* Pb3SSe2 (P-3m1): r²SCAN lowest optical phonon at the zone centre (negative if imaginary) 29.23 cm⁻¹
* Ta2WN3 (Cm): r²SCAN electron-phonon coupling constant λ 0.704, electrons' mean free path at 300 K 4.048 nm
* Sc2AlN3 (Immm), uniaxially strained by -1% along [001]: r²SCAN (remark: without LO-TO splitting) top optical phonon 648 cm⁻¹
* B1 AlN, biaxial ε∥ = -1%, (110) plane: PBEsol (remark: without LO-TO splitting) top optical phonon 506 cm⁻¹ [measured: AlN (F-43m): highest zone-centre phonon 646 cm⁻¹ (film, infrared spectroscopic ellipsometry)]
* CsGeO6I (P312): PBEsol shear modulus (Hill average) 26.82 GPa, Young's modulus (Hill average) 69.61 GPa, elastic constant C11 160.5 GPa, elastic constant C12 70.98 GPa, elastic constant C13 17.74 GPa
* La2O2ClI (P4mm): HSE12s computed band gap 5.00 eV
* ordered PbS0.75Se0.25 (C2/m): PBEsol lattice constant a 13.96 Å, lattice constant b 4.209 Å, lattice constant c 7.289 Å, density 7.905 g/cm³, mean distance to the nearest neighbour 2.964 Å, β of the conventional cell 100.0 °
* InCu5Sn2 (Amm2): HSE06 (remark: doubtful: it includes the strain energy of another functional's geometry) energy of formation 0.06 eV per atom
* SrPtH4 (Immm): RPA@r²SCAN energy of formation -0.53 eV per atom
* In3Al3P5Sb (Cm): PBEsol computed smallest direct gap 0.769 eV
* LiMgCuSn (F-43m): PET-OMAD-S (machine-learned potential) longitudinal speed of sound in a polycrystal 4.142 km/s, transverse speed of sound in a polycrystal 2.106 km/s, elastic Debye temperature 277.5 K
* ordered LaCuSb0.5P0.5 (P-6m2): PBEsol resistivity at 300 K 94.0 μΩ cm
* NbAgCo2Ni2 (Imm2): r²SCAN net moment 0.48 μB per atom
* ordered HgI2Br0.5Cl0.5 (P1): PET-MAD-S 1.6+D3(BJ) (machine-learned potential) energy of formation -0.59 eV per atom
* KMg4SbBi2 (P4/mmm), uniaxially strained by +2.4% along [001]: HSE06 volume 32.1 Å³ per atom
* HfZr2NbN4 (P3m1): N12 volume 11.2 Å³ per atom
* OsCuAl (P4/nmm): r²SCAN lowest optical phonon at the zone centre (negative if imaginary) 85.89 cm⁻¹
* Ag2CdGeS3Se (Cm): r²SCAN volume 23.8 Å³ per atom
* Mg2Pd2Al (Immm), +1.5% uniaxial strain along [001], other dimensions held: r²SCAN (remark: without LO-TO splitting) top optical phonon 368 cm⁻¹
* MoRuAu (Fmm2): vdW-DF-C09 computed band gap 0.00 eV
* Ti3TaC (Pm-3m): LDA density of states within about 0.2 eV of the Fermi level 0.998 states/eV per atom
* Sc2S2Te (Immm): optB88-vdW mean electron mass 0.74 electron masses
* TiRe2Mo (Fm-3m): r²SCAN resistivity at 300 K 12.6 μΩ cm
* HfTa2N (P4/nmm), at 6 GPa: PET-OMat-S (machine-learned potential) volume 14.8 Å³ per atom